Simulation summary

Compound  Symmetry  Case  lab value  Theory  Remark  Result
fluorite-type SiO2  -  -  -  non-SCC DFTB (tight binding)  -  energy relative to the P1 phase 1569 meV atom⁻¹
In2ZrCl6  P-31m  under 4.5 GPa pressure  -  r2SCAN+rVV10  -  lattice constant a 7.180 Å; unit-cell edge length c 5.200 Å; mass density 3.817 g/cm3; average nearest-neighbor distance 2.566 Å; minimum distance from Zr to its nearest neighbors 2.463 Å; longest Zr–X distance (X = first-shell neighbor) 2.463 Å
C50H56F4N4S2  P-1  -  -  PBEsol+D3(BJ)  doubtful: it includes the strain energy of another functional's geometry  ΔE_f -0.08 eV/atom
C15 ZrCo2  Fd-3m  +0.5% biaxial strain in the (001) plane  -  GGA-PBEsol  -  calculated band-gap energy 0.00 eV
Ba2MnNbO6  Fm-3m  spins alternating (111) planes  -  AM05+SOC  -  calculated band-gap energy 0.00 eV
Fe2Co3Pt  P-3m1  uniaxial [0001] strain of +1.2%  -  PET-OMat-S (machine-learned potential)  -  mean atomic volume 12.2 Å^3/atom
C14H8Se2  P21/c  +1% biaxial strain in the (100) plane  -  GW (G₀W₀@r2SCAN)  -  calculated band-gap energy 4.20 eV
RbKBa2P2  P-4m2  -  -  AM05  -  ΔE_f -0.61 eV/atom
GaScO3  R3m  -  -  r²SCAN  -  mean atomic volume 11.6 Å^3/atom
In2Al4As5Sb  P3m1  -  -  HSE  -  lattice constant a 4.160 Å; unit-cell edge length c 20.57 Å; mass density 4.493 g/cm3; average nearest-neighbor distance 2.509 Å; minimum distance from As to its nearest neighbors 2.458 Å; longest As–X distance (X = first-shell neighbor) 2.646 Å
Sn2BeCd3Se6  P3m1  -  -  HSE  -  electron effective mass m* 0.68 mₑ
Fe3Ir2Ni5  P3m1  -  -  MACE-MPA-0 (machine-learned potential)  without LO-TO splitting  highest Γ-point phonon frequency 249 cm⁻¹
Ca2AlGaN2  I-4m2  -  -  r²SCAN  -  configurational energy (P4mm ordering taken as zero) 4.999 meV atom⁻¹
GeWF6  R-3  -  -  GGA-PBEsol  -  mean atomic volume 15.5 Å^3/atom
Ni6ZnGe  P-6m2  -  -  r²SCAN  -  mean atomic volume 11.0 Å^3/atom
CrVO4-type AlPO4  -  -  AlPO4 (P3121): volume 12.89 Å³/atom (diffraction)  r²SCAN  -  mean atomic volume 9.6 Å^3/atom